r2SCAN run on Au, (111) film, about 12 Å thick, with Pt for the outermost Au finished: vacuum work function = 5.77 eV
PBEsol run on Sn3SSe5, Bi dopant on a Se site (site 4 of 5) in a sheet, 1 in 15 (remark: doubtful) finished: vacuum work function = 5.18 eV
PBE run on PtNiGeSi (space group #11), (010) surface plane, 3.6 Å film finished: vacuum work function = 4.49 eV
LDA run on TaSiC2 (space group #160), (11-20) surface plane, 8.0 Å film finished: vacuum work function = 4.25 eV
PBEsol run on Pt3Al (space group Pm-3m), (111) surface, 4.5 Å film finished: vacuum work function = 5.34 eV
optB88-vdW run on Zr2Ga (space group #140), (100) surface plane, 9.9 Å film finished: vacuum work function = 2.81 eV
r2SCAN run on MoGeSi (space group #107), (110) surface plane, 11.5 Å film finished: vacuum work function = 4.14 eV
PBE run on CsCl-type FeRh, (110) surface plane, 6.4 Å film finished: vacuum work function = 4.81 eV
WC run on ZrCuInBi (space group #129), (100) surface plane, 4.2 Å film finished: vacuum work function = 4.34 eV
PBE run on MgZnO2 (space group Cmmm), (100) surface, 15.5 Å film finished: vacuum work function = 5.30 eV
PBE run on Ti2Ag (space group #139), (001) surface plane, 5.9 Å film finished: vacuum work function = 3.27 eV
PW91 run on VMnC (space group I-4m2), (100) surface, 7.9 Å film (remark: doubtful) finished: vacuum work function = 4.33 eV
r2SCAN run on NaMoO2 (space group #166), (11-20) surface plane, 7.1 Å film finished: vacuum work function = 2.45 eV
LDA run on VOCl (space group #59), sheet, 2 layers finished: vacuum work function = 5.25 eV
PBEsol run on Hf2N2Se (space group #164), (10-11) surface plane, 11.2 Å film finished: vacuum work function = 3.45 eV
PBE run on LiAg, (110) film, about 13 Å thick finished: vacuum work function = 3.47 eV
optB88-vdW run on Ru3Ga (space group #194), (0001) surface plane, 6.5 Å film finished: vacuum work function = 5.06 eV
PBEsol run on AuCdSn2, (10-10) film, about 12 Å thick (on the ordered crystal's own axes), with Sb for the outermost Sn finished: vacuum work function = 4.51 eV
PBE run on Ag3In (space group #187), (11-20) surface plane, 6.1 Å film finished: vacuum work function = 4.14 eV
LDA run on L21 Co2ZnGe, (110) surface plane, 4.0 Å film finished: vacuum work function = 4.88 eV
PBE run on WTe2, Br substituting for Te (site 1 of 2) in a sheet, 12.5% Br (remark: doubtful) finished: vacuum work function = 4.40 eV
optB86b-vdW run on bcc Nb, (110) surface plane, 13.8 Å film finished: vacuum work function = 4.70 eV [measured: work function = 4.63 eV ((110) face)]
PBEsol run on SrSi2 (space group P4332), (001) surface, 4.9 Å film finished: vacuum work function = 3.40 eV
r2SCAN run on Be2YNbSi2 (space group #164), (11-20) surface plane, 7.5 Å film finished: vacuum work function = 4.18 eV
r2SCAN+D4 run on Ga, (0001) film, about 12 Å thick, with Al for the outermost Ga finished: vacuum work function = 4.45 eV
r2SCAN run on RuCoNiGe6 (space group P3m1), (11-20) surface, 8.1 Å film finished: vacuum work function = 4.69 eV
PBEsol run on TaNbC (space group P3m1), (11-20) surface, 9.3 Å film finished: vacuum work function = 3.56 eV
PBEsol run on θ-Al2Cu (space group I4/mcm), (101) surface, 11.3 Å film finished: vacuum work function = 4.57 eV
PBE run on HfWTe8 (space group #89), (100) surface plane, 19.4 Å film finished: vacuum work function = 4.69 eV
TPSS run on Cr2Se2Te (space group #160), sheet, 3 layers (remark: doubtful) finished: vacuum work function = 5.38 eV
AM05 run on WP2 (space group C2/m), (100) surface, 7.4 Å film finished: vacuum work function = 4.64 eV
PBEsol run on HfO2, (100) film, about 7 Å thick, with S for the outermost O finished: vacuum work function = 4.18 eV